Calculated properties

According to MACE-MPA-0 (machine-learned potential), HfGeO₄ (No. 109) has a frequency of the lowest Γ-point optical mode (negative values denote imaginary frequencies) of 86.17 cm-1. According to PBEsol, Ni5Cu3In4 (P3m1) (-1% uniaxial strain along [0001]) has a mean atomic volume of 13.6 Å3/atom. At the LDA level, CoCdSb2S2 (Pm) shows a frequency of the lowest Γ-point optical mode (negative values denote imaginary frequencies) of 67.59 cm-1. At the PBEsol level, the cadmium mercury telluride CdHgTe₂ (No. 26) (uniaxial strain ε = +3.6% along [100]) shows an energy relative to the unstrained structure of 4.811 meV per atom and a uniaxial stress σ (positive in tension) of 1.279 GPa. At the SevenNet-0 (machine-learned potential) level, the hafnium zirconium oxide HfZrO₄ (No. 59) (+1% strain along the [100] axis, no transverse cell relaxation) shows an energy relative to the unstrained structure of 1.181 meV per atom and a uniaxial stress σ (positive in tension) of 3.266 GPa. At the PBE level, Cd₅Sn intermetallic (No. 155) (+2% biaxial strain parallel to (0001)) shows a DOS within ~0.2 eV of EF of 0.447 states/eV per atom and an average in-plane normal stress (+ tensile, − compressive) of 1.056 GPa. According to PBE+U, the europium praseodymium copper sulfide EuPrCuS₃ (No. 62) has a mean atomic volume of 22.0 Å3/atom. According to LDA, Na6BiAs (P4/mmm) has a mean atomic volume of 23.5 Å3/atom. According to r2SCAN, the hafnium niobium carbide Hf₅NbC₆ (No. 12) (+2.4% biaxial strain parallel to (001), zero out-of-plane strain) has a calculated electronic band gap of 0.00 eV. According to RPBE, InAlBi2 (Amm2) has a mean atomic volume of 29.9 Å3/atom. According to PET-MAD-S 1.6 (machine-learned potential), GeBi₂Te₄ (No. 119) has a frequency of the lowest Γ-point optical mode (negative values denote imaginary frequencies) of -102.8 cm-1. According to r2SCAN, Ga2BN3 (R3) has a calculated electronic band gap of 3.01 eV. In the lab, HfO2 (phase not stated) shows a formation enthalpy of -1114 kJ/mol (298 K). According to PBEsol, orthorhombic-I HfO₂ has a heat of formation of -3.62 eV atom⁻¹. According to HSE06, a sheet of MgZnAsCl (+0.5% biaxial strain in its plane) has a calculated minimum vertical band gap of 1.999 eV. According to GLLB-SC, the indium aluminum gallium oxide In₂AlGaO₆ (No. 146) (under +1.5% shear between [11̄00] and [0001]) has an effective mass of electrons of 0.29 m0. At the rigid-ion Morse (force field) level, the zirconium titanium oxide ZrTi₂O₆ (No. 21) shows a mean atomic volume of 21.8 Å3/atom. According to PBE, MgZnSSe (No. 156) (-1% biaxial strain parallel to (0001)) has a mean atomic volume of 23.1 Å3/atom. In the lab, SrSi6N8 (Imm2) shows a band gap of 3.6 eV (powder, diffuse reflectance edge). At the HSE06@PBE level, SrSi₆N₈ (No. 44) shows a calculated electronic band gap of 4.49 eV. According to PBEsol, Mg₅HgSTe₂Se₃ (No. 8) (-1.2% biaxial strain parallel to (100)) has an effective mass of electrons of 0.16 m0. When GeS (Pnma) is measured, a = 10.44, b = 3.65, c = 4.3 Å (diffraction, on the paper's own axes) and the density is 4.24 g/cm³ (orthorhombic, single crystal, calculated from X-ray cell). At the rev-vdW-DF2 level, orthorhombic GeS (Pnma) shows a unit-cell parameter a of 10.59 angstrom, a cell length b of 3.668 angstrom, a volumetric mass density of 4.149 g/cm3 and a ⟨dNN⟩ of 2.453 angstrom. According to PBE, Ba3TaTi2O9 (P4/mmm) (-3% uniaxial strain along [100]) (remark: doubtful) has a DOS within ~0.4 eV of EF of 0.190 states/eV per atom and a degree of spin polarisation around EF of 11.89 %. At the PET-OMat-S (machine-learned potential) level, Ga₂AlBSb₄ (No. 160) shows a frequency of the lowest Γ-point optical mode (negative values denote imaginary frequencies) of 38.87 cm-1. According to WC, the tantalum niobium selenide TaNbSe₅ (No. 107) (at p = 2 GPa) has a DOS within ~0.2 eV of EF of 0.503 states/eV per atom. When SiC (3C, F-43m) is measured, the formation enthalpy is -62.7 kJ/mol (298 K). According to PBEsol, 19H-SiC (remark: doubtful: it includes the strain energy of another functional's geometry) has a heat of formation of -0.27 eV atom⁻¹. According to LDA, Cr₆Cu₂CN (No. 225) (+1.2% biaxial strain parallel to (111)) has a DOS within ~0.2 eV of EF of 1.359 states/eV per atom. According to PBE, the titanium manganese phosphide TiMn₂P (No. 141) has a heat of formation of -0.74 eV atom⁻¹. At the PBE+D3(BJ) level, AlB₅P₆ (No. 38) shows a volumetric mass density of 2.263 g/cm3, a ⟨dNN⟩ of 1.882 angstrom, a unit-cell parameter a of 6.826 angstrom, a cell length b of 3.279 angstrom, a c of 17.50 angstrom and a mean first-shell distance at the P site of 1.879 angstrom. According to PBEsol, Pb2SnZrO6 (P4/mmm) has an effective mass of electrons of 0.28 m0. According to PBE, LaTiO₂S (No. 123) (at p = 6 GPa) has a mean atomic volume of 14.7 Å3/atom. According to optB88-vdW, Ru₂PtNi intermetallic (No. 10) (at p = 3 GPa) has a DOS within ~0.2 eV of EF of 1.551 states/eV per atom and a mean Fermi speed of 3.047 10⁵ m/s. According to PET-MAD-S 1.6 (machine-learned potential), the magnesium mercury zinc sulfide MgHg₃Zn₂S₆ (No. 156) has a Hill shear modulus of 18.91 GPa, a modulus of elasticity (Hill average) of 51.40 GPa, an elastic constant C11 of 82.90 GPa, an elastic constant C12 of 48.90 GPa, an elastic constant C13 of 44.05 GPa and an elastic constant C33 of 109.6 GPa. Measurements on unstrained Ba2Bi2O2Se3 (P21/c) find a volume of 26.45 Å³/atom (295 K, diffraction). According to PET-MAD-S 1.6 (machine-learned potential), Ba₂Bi₂O₂Se₃ (No. 12) (uniaxial strain ε = +0.75% along [010]) has a mean atomic volume of 27.0 Å3/atom.